Calculated properties

crystal  space group  method  average volume per atom [Å3/atom]  lab value
Li3AgGa2Al3  P-62m, hexagonal  PET-MAD-S 1.6 (machine-learned potential)  16.0  -
Au2AgZn4  R-3m, rhombohedral  SevenNet-l3i5 (machine-learned potential)  17.5  -
Ir4SbAs3Te4  P1  GGA-PBEsol  20.2  -
CsMgInAs2  C2/m  AM05  32.7  -
CaZnCl4  I4_1/a, tetragonal  PBEsol+D3(BJ)  22.0  -
InAu3Sn3  R-3, rhombohedral  GGA-PBEsol  24.3  -
Hg4Pd5  I4/mmm, tetragonal  r²SCAN  17.7  -
Ti2Cr  I4/mmm, tetragonal  GGA-PBEsol  14.6  -
CaAg2GeS2Se2  C2, monoclinic  PET-MAD-S 1.6 (machine-learned potential)  23.6  -
Y5Au4Al  P4/mmm, tetragonal  GGA-PBEsol  22.5  -
Fe3Co2Pd  P4/mmm  GGA-PBEsol  11.7  -
Ru4NiAl5  C2/m, monoclinic  r²SCAN  13.0  -
Ir5CuAl4  P4/mmm, tetragonal  SevenNet-0 (machine-learned potential)  13.7  -
ScZrNi2  Fm-3m, cubic  r²SCAN  16.0  -
Nb3WSe8  Cm, monoclinic  rVV10  22.4  -
HfTa2SiGe  Pmc2_1, orthorhombic  GGA-PBEsol  16.4  -
Rb2NaLiCu2As2  Pm  PET-MAD-S 1.6 (machine-learned potential)  26.5  -
Ni2AgSn4  C2/m, monoclinic  r²SCAN  19.8  -
BaMn2Ge2  I4/mmm  GGA-PBEsol  20.2  -
WRuCuNi  Pmmm, orthorhombic  MACE-MPA-0 (machine-learned potential)  13.1  -
Y3CuGa2Al3  P-62m, hexagonal  r²SCAN  19.7  -
Y3PdZn3Si2  P-62m, hexagonal  r²SCAN  19.2  -
Ca2Zr3O8  C2/m  SevenNet-l3i5 (machine-learned potential)  14.8  -
Cd4SeSPo2  I-4  r²SCAN+rVV10  31.8  -
TiPd8  I4/mmm, tetragonal  r²SCAN  14.9  -
Sn2GeS2Se4  C2/m, monoclinic  PET-OMat-S+D3(BJ) (machine-learned potential)  23.5  -
PdIn2  I4/mcm, tetragonal  GGA-PBEsol  20.0  -
TaW2  P6_3/mmc, hexagonal  r²SCAN+SOC  17.3  -
BaSrNi2O6  P-6m2, hexagonal  GGA-PBEsol  12.3  -
Ca2Sc3Se6  C2/m, monoclinic  PET-MAD-S 1.6 (machine-learned potential)  24.6  -
ZnSiO3  Pnma  MACE-MPA-0 (machine-learned potential)  8.6  ZnSiO3 (C2/c): volume = 11.05 Å³/atom (diffraction)
LaBi2Sc3O9  Cm, monoclinic  r²SCAN  13.8  -